Computed values

Q: What does GGA-PBEsol give for LuSe in P-6m2?
A: The E$_f$ is -1.58 eV atom⁻¹.

Task: estimate the r2SCAN+rVV10 result for rhombohedral AlGe$_8$As in R3m, no. 160.
Answer: calculated VBM–CBM gap 0.42 eV

Task: estimate the r²SCAN result for a (010) slab of orthorhombic ScSbO$_4$ in Pnc2, no. 30.
Answer: surface energy γ 1.84 J m⁻²

Q: What does r2SCAN+U, an upper bound give for monoclinic WMoO$_6$ in Pc, no. 7?
A: The stabilisation energy of the polar phase relative to the non-polar reference is -11.4 meV atom⁻¹ and the energy barrier for polarization reversal is 45.1 meV atom⁻¹.

Q: What does r2SCAN+U give for tetragonal Cu$_2$Pd$_3$O$_5$ in P4$_2$/m, no. 84?
A: The atomic volume is 11.8 A^3/atom.

Q: What does HSEsol give for orthorhombic CsCuHfSe$_3$ in Cmcm, no. 63?
A: The magnetization M is 0.00 μB per atom.

Task: estimate the r2SCAN+rVV10 result for δ3-MoN.
Answer: atomic volume 10.0 A^3/atom
Experiment gives it a volume of 10.01 Å³/atom (diffraction).

Task: estimate the Boltzmann equation in PET-MAD, on a structure that the potential relaxed and DFT didn't result for orthorhombic CaPt$_3$O$_6$ in Cmmm, no. 65 (temperature: 300).
Answer: average κ$_L$ at 300 K (MLIP, BTE) 43.73 W/mK, largest principal value of the lattice thermal conductivity tensor at 300 K (machine learning interatomic potential, phonon BTE) 52.50 W/mK, lattice contribution to the thermal conductivity at 300 K, minimized over direction (Boltzmann equation, ML interatomic potential) 34.02 W/mK, κ$_L$ anisotropy (max/min) at 300 K from the phonon BTE with an ML potential 1.54, directionally averaged lattice thermal conductivity κ$_L$ of the isotopically pure crystal at 300 K from the phonon BTE with an ML potential 44.35 W/mK and mode-averaged relative phonon linewidth ⟨Γ/ω⟩ (MLFF + BTE, 300 K) 0.60 %

Q: What does r²SCAN give for monoclinic Sc$_2$Zr$_2$GeO$_6$(BO$_3$)$_2$ in C2, no. 5?
A: The modulus of rigidity is 95 GPa and the modulus of elasticity is 247 GPa.

Task: estimate the r²SCAN result for tetragonal PtAuGa$_4$ in P4/mmm, no. 123.
Answer: E$_f$ -0.43 eV atom⁻¹

Q: What does r2SCAN+U give for monoclinic Li$_7$V$_2$O$_6$F$_3$ in C2/m, no. 12?
A: The maximum local magnetic moment is 0.77 μ_B, the μ$_{0M}$ is 0.00 T and the E(lowest non-FM order) − E(FM) is -12 meV per magnetic atom.

Task: estimate the r²SCAN result for monoclinic Lu$_2$SiO$_5$ in P2$_1$/c, no. 14.
Answer: aa component of the lattice thermal conductivity tensor at 300 K (BTE with r2SCAN force constants) 3.00 W/mK, b-axis κ$_l$ at T = 300 K obtained by solving the BTE with the r²SCAN functional 4.70 W/mK, lattice thermal conductivity along the c axis at 300 K (BTE, r2SCAN) 3.81 W/mK, phonon MFP at 50% of cumulative κ$_L$ at 300 K from the Boltzmann transport equation with r2SCAN 45.7 nm, r2SCAN-BTE orientationally averaged lattice thermal conductivity at 300 K in the isotopically pure limit 3.79 W/mK and τ$_{4ph}$⁻¹/τ$_{tot}$⁻¹ for heat-carrying modes (r2SCAN-BTE, T = 300 K) 8.2 %
Measurements on Lu2SiO5 (monoclinic C, C2/c) find a thermal conductivity of 5.3 W/(m K) (single crystal). Measurements on Lu2SiO5 (monoclinic, C2/c) find a thermal conductivity of 4.9 W/(m K) (single crystal, 303 K, undoped).

Task: estimate the r2SCAN+rVV10 result for the (102) surface of AgInSnSe4 in I-4 (remark: may be polar).
Answer: surface energy γ 0.58 J m⁻²

Q: What does DD-r2SCANH with spin-orbit coupling give for orthorhombic OsSi$_2$ in Cmce, no. 64?
A: The E$_g$^dir − E$_g$ (DD-r2SCANH) is 0.14 eV.

Q: What does PBEsol+DMFT at 600 K with no U on the anions, paramagnetic, at long wavelengths give for Fe2Pt2O7 in C2/c (double counting: following, bands: pbesol, kelvin: 600, wavelength: 633)?
A: The static electronic refractive index (DFT+DMFT) is 3.54.

Q: What does r²SCAN give for CsInSb2As2 in C2?
A: The E$_f$ is -0.37 eV atom⁻¹.

Q: What does r²SCAN give for orthorhombic Ba$_6$Zn$_2$Ga in Fmmm, no. 69?
A: The electrical resistivity of a square nanowire 8 nm wide at 300 K (r2SCAN, with any SOC correction) is 63.4 μΩ cm, the r2SCAN Drude scattering time τ of electrons at 300 K, including any SOC correction is 10.7 fs, the ρ$_{ph}$(77 K) from Ziman's formula (r2SCAN, with any SOC correction) is 12.02 μΩ cm, the plasma energy ħω_p calculated with r2SCAN, including any SOC shift is 2.92 eV, the relative increase in electron-phonon resistivity with temperature at 300 K in r²SCAN (spin-orbit correction included, if any) is 0.340 % per K and the resistivity anisotropy ρ$_{max}$/ρ$_{min}$ is 1.70.

Q: What does r2SCAN+rVV10 give for orthorhombic Bi$_2$O$_2$S in Pnnm, no. 58?
A: The atomic volume is 17.6 A^3/atom.

Task: estimate the r²SCAN result for tetragonal CuAl$_4$As$_3$Te$_2$ in I$\bar{4}$m2, no. 119 (temperature: 300).
Answer: lattice thermal conductivity along the c axis at 300 K (BTE, r2SCAN) 7.20 W/mK

Q: What does G0W0@r2SCAN give for hexagonal LiY$_2$NCl$_2$ in P6$_3$/mmc, no. 194 (start: r²SCAN)?
A: The G0W0 electron lifetime at 2 eV is 4.4 fs, the electron IMFP at 2 eV (G0W0) is 1.3 nm and the electron IMFP at 5 eV (G0W0) is 0.4 nm.

Q: What does MPB, on r2SCAN with the gap of HSE06 give for rhombohedral LuI$_3$ in R$\bar{3}$c, no. 167?
A: The minimum pitch between two waveguides at 450 nm is 603 nm.

Task: estimate the r2SCAN, for the best-conducting or the mean polarisation result for CaBiTiNbO6 in R3 (remark: above a zero of ε1 at 1.63 eV that is too damped to count).
Answer: energy of the first plasmon for the polarisation of highest conductivity or averaged over polarisations 11.92 eV

Q: What does r²SCAN give for SrHf2N3 in Immm?
A: The polarization-dependent reflectance difference (633 nm) is 29 points, the imaginary part of the interband dielectric function averaged over 800–2500 nm is 4.6, the spectrally averaged (700–1350 nm) volume-normalised absorption of a small nanosphere in water is 30.4 μm² per μm³ and the spectrally averaged (400–700 nm) volume-normalised absorption of a small nanosphere in water is 10.0 μm² per μm³.

Task: estimate the r2SCAN+U result for rhombohedral PbBiNiVO$_6$ in R3, no. 146.
Answer: atomic volume 12.0 A^3/atom